First-principles data

hexagonal WSi2 [P6222], neutral W vacancy, 27-atom cell, W-rich by r2SCAN meta-GGA (remark: doubtful: it includes the strain energy of another functional's geometry) -> E$_f$ 2.21 eV
antimony (Sb), (0001) slab, ≈15 Å thick, Sb → As substitution at the outermost Sb sites by DFT (PBEsol) -> average DOS within approximately ±0.2 eV of the Fermi level 0.166 states/eV per atom
wurtzite ZnS [P63mc], (10-10) surface, 13.3 Å film by HSE06@PBE -> VBM depth below vacuum 6.84 eV [measured: ZnS (phase not stated): ionisation energy 7.5 eV (photothreshold)]
NaCaHSiO$_4$ [#4] by DFT (PBE) -> V/N 11.9 Å³ per atom [measured: volume 11.62 Å³/atom (diffraction)]
α-tellurium dioxide, (001) face, 5.6 Å slab by DFT (PBEsol) -> average nearest-neighbor distance 1.907 Å, geometric slab thickness excluding atomic radii 4.043 Å, separation of the closest pair of atoms 1.848 Å
Li2CrO4 [Cmcm], neutral Li vacancy (6-fold site), 28-atom cell by PBEsol+U (remark: doubtful: the moment doesn't fit the electron count, so bands are partly filled on this k-mesh) -> net magnetic moment of the simulation cell (spin only) 0.779 μ_B, maximum site-projected spin moment 0.142 μ_B
SnGe4SeTe4 [Cm], I substituting for Te (site 4 of 4), 1 in 12 by rVV10 -> energy of substitution 0.19 eV
NbSSe, substitutional Te on the Se site (TeSe) in a sheet, substitution level 1/12 by DFT (PBEsol) (remark: doubtful) -> E$_{vac}$ − E$_F$ 5.58 eV